Task: estimate the evGW0@r2SCAN result for Sn<sub>4</sub>Se<sub>3</sub>SC<sub>4</sub>N<sub>4</sub>F<sub>4</sub> in Pm, #6 ((001)-plane biaxial strain: -1.5%).
Answer: theoretical E<sub>gap</sub> 4.3 eV

Q: What does r2SCAN+D4 give for Ga<sub>2</sub>Al<sub>4</sub>P<sub>3</sub>As<sub>3</sub> in Cm, #8?
A: The theoretical lowest direct band-gap energy E<sub>dir</sub> is 1.811 eV.

Q: What does HSE06 give for Pb<sub>3</sub>SnS<sub>4</sub> in C2/c, #15 (-1% uniaxial strain parallel to [001])?
A: The theoretical lowest direct band-gap energy E<sub>dir</sub> is 0.422 eV, the total energy per atom referenced to zero strain is 0.563 meV atom⁻¹ and the stress along the uniaxial loading direction (positive for tension) is -0.694 GPa.

Q: What does PBEsol give for BaSrMg<sub>2</sub>Zn<sub>2</sub>N<sub>4</sub> in Amm2, #38?
A: The electronic DOS in a window of about ±0.2 eV centered on the Fermi energy is 0.145 states/eV per atom.

Q: What does PBEsol give for Ba<sub>2</sub>CuCl<sub>6</sub> in I4/mmm, #139?
A: The heat of formation is -1.9 eV per atom.

Task: estimate the DD-PBE0 result for C<sub>26</sub>H<sub>20</sub>N<sub>2</sub>O<sub>4</sub>Te<sub>4</sub> in C2/c, #15.
Answer: theoretical lowest direct band-gap energy E<sub>dir</sub> 1.797 eV

Q: What does PET-OMat-S (machine-learned potential) give for copper indium selenide (CuInSe<sub>2</sub>) in C2/m, #12?
A: The atomic volume is 21 A^3/atom.
When CuInSe2 (I-42d) is measured, the volume is 24.29 Å³/atom (diffraction).

Task: estimate the r2SCAN result for Mn<sub>2</sub>RuGa in P4/mmm, #123 (at 8 GPa).
Answer: electronic DOS in a window of about ±0.4 eV centered on the Fermi energy 0.456 states/eV per atom and largest single-site spin moment (m<sub>max</sub>) 3.487 μ_B

Q: What does PBE0 give for Ag<sub>2</sub>Li<sub>2</sub>TiS<sub>4</sub> in Cm, #8?
A: The theoretical E<sub>gap</sub> is 3.4 eV.

Task: estimate the HSE12 result for Ba<sub>2</sub>PdNiSb<sub>2</sub> in P-6m2, #187.
Answer: magnetization M 0.2 μB/atom

Task: estimate the r2SCAN result for CaLa<sub>2</sub>PbO<sub>6</sub> in R-3, #148.
Answer: heat of formation -2.8 eV per atom

Task: estimate the N12 result for ZnInPSe in R3m, #160.
Answer: atomic volume 24 A^3/atom

Q: What does MS-PBEl give for hP12-WB2 in P63/mmc?
A: The electronic DOS in a window of about ±0.4 eV centered on the Fermi energy is 0.269 states/eV per atom.

Q: What does PET-OMAD-S (machine-learned potential) give for Ta3Cr5 in Cmmm?
A: The atomic volume is 14 A^3/atom.

Task: estimate the r2SCAN+D3(BJ) result for NbSn<sub>2</sub>Se<sub>6</sub> in C2/m, #12.
Answer: atomic volume 25 A^3/atom

Task: estimate the PBEsol result for Zn<sub>3</sub>GeS<sub>4</sub> in Pmm2, #25.
Answer: hole effective mass m<sub>h</sub>* harmonically averaged over directions 0.794 m_e